crystal, symmetry, case, functional, remark, result, experiment
orthorhombic PdNi5B2, "Immm, #71", -, DFT-r2SCAN, -, atomic volume 10.1 Å^3/atom, -
monoclinic Pb3Sn2ZnTe6, "C2/m, #12", -, MACE-MPA-0 (machine-learned potential), -, frequency of the lowest Γ-point optical mode (negative values denote imaginary frequencies) -73.22 1/cm, -
tetragonal Pb2ZrO2Se2, "I4/mmm, #139", "uniaxial ε_[110] = +3%, ε⊥ = 0", DFT-PBEsol, -, calculated bandgap energy 1.07 eV, -
tetragonal K2CdH4, "I4/mmm, #139", -, SevenNet-0 (machine-learned potential), -, C44 14.77 GPa; VRH Poisson's ratio 0.250; longitudinal sound velocity vl (polycrystalline) 3.676 km/s; S-wave velocity of the polycrystalline material 2.121 km/s; Debye temperature derived from elastic moduli 275.8 K, -
tetragonal LaCuOTe (lanthanum copper oxytelluride), "P4/nmm, #129", -, GW (G0W0 from HSE06), -, calculated bandgap energy 2.46 eV, "band gap 2.29 eV (powder, 293 K, diffuse reflectance)"
monoclinic NbP2 (niobium diphosphide), "C2/m, #12", +2% isotropic strain within the (001) plane, HSE03, -, calculated bandgap energy 0.00 eV, -
tetragonal AuCu2Li, "I-4m2, #119", +2.4% isotropic strain within the (110) plane, DFT-HSE06, -, mean density of states in a window of roughly ±0.2 eV centred on EF 0.218 states/eV per atom; Fermi velocity averaged over the Fermi surface 12.02 10⁵ m/s, -
hexagonal BaNi4O7, "P63/m, #176", -, DFT-r2SCAN, -, density ρ 5.546 g/cc; mean nearest-neighbour distance 1.951 angstrom; unit cell dimension a 4.924 angstrom; lattice parameter c 13.81 angstrom; average distance from the Ni site to its first coordination shell 1.883 angstrom, -
monoclinic Pt8AgAu, "P2/m, #10", -, DFT-r2SCAN, -, unit cell dimension a 4.821 angstrom; length of lattice vector b 2.776 angstrom; lattice parameter c 11.79 angstrom; density ρ 19.82 g/cc; mean nearest-neighbour distance 2.776 angstrom; β angle of the conventional unit cell 97.93 degrees, -
monoclinic AgWP2S6, "P2/c, #13", -, rev-vdW-DF2, -, atomic volume 19.8 Å^3/atom, -
SbNS2Cl6, Immm, -, HSE06+D3, -, calculated bandgap energy 2.96 eV, -
rhombohedral KTaF6 (potassium hexafluorotantalate(V)), "R-3m, #166", -, DFT-HSE06, -, formation enthalpy -3.33 eV per atom, -
rhombohedral C12H12CrO6, "R3, #146", at a pressure of 0.5 GPa, RS-DDH, -, calculated direct band gap 5.835 eV, -
Ba3Ti2O7, Imm2, -, HSE06+BSE, -, ground-state direct-exciton binding energy 0.477 eV; photon energy of the first optically allowed exciton resonance 3.269 eV; refractive index at 589 nm including excitonic effects 2.322, -
Ga5Al2As3Sb4, R3m, -, DFT-PBEsol, -, calculated bandgap energy 0.00 eV, -
trigonal Ta3NbW2C3, "P3m1, #156", "P3m1 chemical order, 12% hetero-pairs", r2SCAN+SOC, -, formation enthalpy -0.49 eV per atom, -
hexagonal cadmium(II) sulfide, -, +2% isotropic strain within the (10-10) plane, GW (G0W0 from PBE), -, calculated bandgap energy 1.87 eV, "unstrained CdS (greenockite, P63mc): band gap 2.4 eV"
hexagonal LaF3 (lanthanum trifluoride), "P63/mmc, #194", -, PBEsol+D3(BJ), -, formation enthalpy -4.27 eV per atom, "LaF3 (hexagonal, P-3c1): formation enthalpy -1700 kJ/mol (298 K)"
rhombohedral perovskite BiAlO3, -, -, DSH, -, calculated direct band gap 4.983 eV, -
tetragonal LaBi2O4Cl, "P4/mmm, #123", +1% isotropic strain within the (001) plane, CHGNet 0.3.0 (machine-learned potential), -, atomic volume 18.6 Å^3/atom, -
tetragonal Ca3Mo2O7, "I4/mmm, #139", -, DFT (LDA), -, calculated bandgap energy 0.00 eV, -
orthorhombic Pd5RhCo10, "C222, #21", -, DFT-r2SCAN, -, mean density of states in a window of roughly ±0.4 eV centred on EF 0.767 states/eV per atom; spin polarization ratio near the Fermi energy -74.28 %; largest single-site spin moment (m_max) 2.158 Bohr magnetons, -
trigonal Hf6NO, "P-3, #147", +2% isotropic strain within the (0001) plane, DFT-r2SCAN, doubtful, ΔE vs. the undeformed cell 12.91 meV atom⁻¹, -
EuMnAlIn2, P4/mmm, -, PBEsol+SOC, -, calculated bandgap energy 0.00 eV, -
tetragonal Cd4SSeTe2, "I-42m, #121", -, Stillinger-Weber (force field), -, atomic volume 29.9 Å^3/atom, -
hexagonal YTa7O19 (yttrium heptatantalate), "P-6c2, #188", "+1.5% biaxial strain parallel to (0001), zero out-of-plane strain", DFT-r2SCAN, without LO-TO splitting, highest optical phonon frequency at Γ 975 1/cm, -
trigonal B4P2NSb, "P3m1, #156", -, PET-OMAD-S (machine-learned potential), -, frequency of the lowest Γ-point optical mode (negative values denote imaginary frequencies) 83.16 1/cm, -
tetragonal LaAgGa2Al, "I-4m2, #119", -, PBEsol+D3, -, mean density of states in a window of roughly ±0.2 eV centred on EF 0.241 states/eV per atom, -
trigonal CaYCu2Sn2, "P-3m1, #164", -, DFT-r2SCAN, -, unit cell dimension a 4.524 angstrom; lattice parameter c 7.603 angstrom; density ρ 6.080 g/cc; mean nearest-neighbour distance 2.808 angstrom, -
tetragonal Sc4AsSe3, "I4/mmm, #139", -, SevenNet-0 (machine-learned potential), without LO-TO splitting, highest optical phonon frequency at Γ 217 1/cm, -
orthorhombic Ru3NiAl6, "Amm2, #38", -, DFT (LDA), -, mean density of states in a window of roughly ±0.2 eV centred on EF 0.373 states/eV per atom, -
RbLiWO4, P31c, -, DFT-PBEsol, -, average electron effective mass 0.62 m₀, -